Computed values

HSE06, as a correction to r2SCAN+rVV10 predicts that a (100) slab of TlIn₂O₆H₃ (Pnma) has an IP (HSE06, most stable facet) of 7.97 eV and a depth of the HSE06 conduction band minimum below the vacuum level of 5.09 eV.
HSE06+D3 predicts that As₂S₃ (arsenic trisulfide) (P2₁/c) has a formation energy from the elements of -0.2 eV atom⁻¹. When it is measured, the formation enthalpy is -91.61 kJ/mol (298 K, fluorine bomb calorimetry).
r2SCAN+rVV10 predicts that a neutral Sb vacancy in GeSbS3 (R-3) has a ΔM_tot per vacancy of 0.00 μ_B.
r2SCAN meta-GGA predicts that the (010) surface of Na2MgGeO4 (Pc) (remark: on (010), nearest to Mg and O) has a r2SCAN H₂* dissociation barrier of 0.42 eV, a r2SCAN activation energy for H₂ dissociation from the gas phase of 0.28 eV, a r2SCAN final-state (FS) energy of H₂ split into neighbouring adsorbates of 0.18 eV and a r²SCAN transition state energy for dissociative chemisorption of H₂ of 0.28 eV.
r2SCAN meta-GGA gives a (11-20) slab of ReSi₃P₃ (R3m) a surface energy σ of 1.2 J m-2.
r2SCAN+rVV10 predicts that Sn₄Sc₄Ba₅NaK (I4mm) (remark: the magnetic order is undecided) has a net magnetization of 0.2 Bohr magnetons per atom.
r2SCAN meta-GGA predicts that Ni16Pt15AuGe7Si24B (P1) has a modulus of rigidity of 78 GPa and a modulus of elasticity of 204 GPa.
RPBE gives a (311) slab of InNi₂O₄ (Fd-3m) a RPBE-calculated adsorption energy E_ads for OOH of 3.22 eV.
r2SCAN+rVV10 gives a (110) slab of Sc₅Te₄Se₄ (P1) a surface energy σ of 0.5 J m-2.
HSE06 hybrid DFT predicts that Cd₄Hg₆GdLiTe₄Se₈ (P1) has a calculated electronic band gap of 1.1 eV.
HSE06 hybrid DFT predicts that HfY₁₃Ge₇Se₇ (P-1) has a density of 5.84 g cm⁻³ and an energy relative to the most stable decomposition products of 21 meV per atom.
r2SCAN meta-GGA gives Hf9W4S (P63/mmc) a net magnetization of 0.0 Bohr magnetons per atom.